DFT results

DFT-PBE gives tetragonal Co4 P3 Th1 (P4/mmm) a net magnetic moment μ of 0.00 μB per atom.
DFT (r2SCAN) gives trigonal Be3 N9 Ti7 (P3m1) an enthalpy of formation of -1.70 eV per atom.
r2SCAN+U predicts that trigonal Cu1 F6 Na1 Ni1 (P3̄1c) (remark: the magnetic order is undecided) has a net magnetic moment μ of 0.00 μB per atom.
DFT (r2SCAN) predicts that cubic Al2 Li1 Pt1 (Fm3̄m) has a V/N of 13.8 Å³ per atom. Experimentally, Al2 Li1 Pt1 (Fm-3m) has a volume of 13.44 Å³/atom (diffraction).
r2SCAN+rVV10 gives hexagonal Ga1 Ni6 Sn1 (P6̄m2) a density of 9.59 g/cc, a cohesive energy (E_coh) of 4.69 eV per atom and a DOS at E_F of 0.78 per eV per atom.
r2SCAN+rVV10 gives trigonal ordered Cs₀.₅Li₀.₅HgBr₃ (P3₂) a net magnetic moment μ of 0.00 μB per atom.
DFT (r2SCAN) predicts that hexagonal Ge1 Pd1 Ti1 (P6̄2m) has a shear modulus G of 66 GPa and a modulus of elasticity of 174 GPa.
DFT (r2SCAN) predicts that hexagonal B6 Ca2 Pt3 Rh6 (P6/mmm) has a V/N of 13.9 Å³ per atom.
r2SCAN+D4 predicts that monoclinic Br3 Ga1 Te3 (C2/m) (spin-paired calculation) has a density of 4.38 g/cc.
DFT-PBE gives cotunnite-type ZrO₂ a B_0 of 208 GPa. In experiments on it, the bulk modulus is 332 GPa (cotunnite, high-pressure phase).
DFT-PBE predicts that tetragonal Cs1 P1 Ru1 (P4/nmm) has a V/N of 34.0 Å³ per atom.
HSEsol predicts that PbCl2-type ThS₂ has a V/N of 21.8 Å³ per atom. Experimentally, it has a volume of 22.25 Å³/atom (diffraction).
DFT (r2SCAN) predicts that hexagonal C4 Re1 Sc2 V1 (P6̄m2) has an enthalpy of formation of -0.46 eV per atom.
DFT (r2SCAN) gives orthorhombic Au1 K1 Sb1 (Cmcm) a density of 6.07 g/cc, an E_compound − E_competing phases of -17 meV per atom and a cohesive energy (E_coh) of 2.77 eV per atom.
PBEsol+U+V gives tetragonal Co1 Fe1 K2 O4 (I4̄) (element: Co) an average Hubbard interaction ⟨U⟩ by the linear-response (LR) method of 7.09 eV, an average metal–ligand intersite Hubbard V from linear response of 1.60 eV and a d-orbital contribution to the valence band maximum from PBEsol+U+V of 19 %.
r2SCAN+rVV10 predicts that β-BaZn₂P₂ has a V/N of 20.9 Å³ per atom. Experimentally, BaZn2P2 (I4/mmm) has a volume of 21.37 Å³/atom (diffraction).
DFT (r2SCAN) gives orthorhombic Cs1 Cu1 Hf1 Se1 Te2 (Cmcm) a shear modulus G of 19 GPa and a modulus of elasticity of 47 GPa.
DFT-PBE gives CoTaTe2 (P21/c) a V/N of 24.5 Å³ per atom. Experimentally, CoTaTe2 (P21/c) has a volume of 22.21 Å³/atom (298 K, diffraction).
DFT (r2SCAN) gives tetragonal Li1 Mn1 O2 Rb1 (P4̄m2) a density of 3.67 g/cc and an E_compound − E_competing phases of 42 meV per atom.
DFT (r2SCAN) predicts that cubic B6 Tl1 (Pm3̄m) has an enthalpy of formation of 0.25 eV per atom.
r2SCAN+rVV10 gives rhombohedral Al1 Ho2 Lu1 S6 (R3) an enthalpy of formation of -2.04 eV per atom.
r2SCAN+U gives tetragonal F4 Fe2 O1 (I4̄2m) a density of 2.71 g/cc and an E_compound − E_competing phases of 119 meV per atom.
r2SCAN+rVV10 gives orthorhombic Ba1 O4 Sb2 (Pbcn) a net magnetic moment μ of 0.00 μB per atom.
DFT (r2SCAN) gives CsH (I4/m) a net magnetic moment μ of 0.00 μB per atom.
DFT-PBE gives ZrFe4Co6Au (P4/mmm) an enthalpy of formation of -0.11 eV per atom.
PBEsol+DMFT at 600 K with a fixed double counting gives cubic Co4 Fe3 Ge1 (Im3̄m) (double counting: fixed, kelvin: 600) a magnetic-ion contribution to the states at the poorer edge of the DMFT gap (0 if there is no gap or a wide band sets it) of 0.0 %.
DFT (r2SCAN) gives cubic Cs2 F6 In1 Tl1 (Fm3̄m) an enthalpy of formation of -2.77 eV per atom.
DFT-PBEsol gives trigonal F6 Hg1 Pb2 (P31c) (gap: HSE06, wavelength: 589, thickness: 500) a calculated Kane energy E_P of the lowest direct interband transition of 0.00 eV.
DFT (r2SCAN) predicts that Na3AsS4 (I-43m) has a V/N of 21.9 Å³ per atom.
r2SCAN+rVV10 gives tetragonal Au1 In1 Se2 (I4̄2m) a density of 7.04 g/cc, an E_compound − E_competing phases of 16 meV per atom and a cohesive energy (E_coh) of 3.39 eV per atom.
r2SCAN+U predicts that monoclinic Be1 Fe1 Na1 O3 (Cc) has a density of 3.52 g/cc and an E_compound − E_competing phases of 61 meV per atom.
PBEsol+U+V predicts that monoclinic Fe2 O5 P1 (C2/c) (element: Fe) has an average Hubbard interaction ⟨U⟩ by the linear-response (LR) method of 6.89 eV, an average metal–ligand intersite Hubbard V from linear response of 1.12 eV and a d-orbital contribution to the valence band maximum from PBEsol+U+V of 30 %.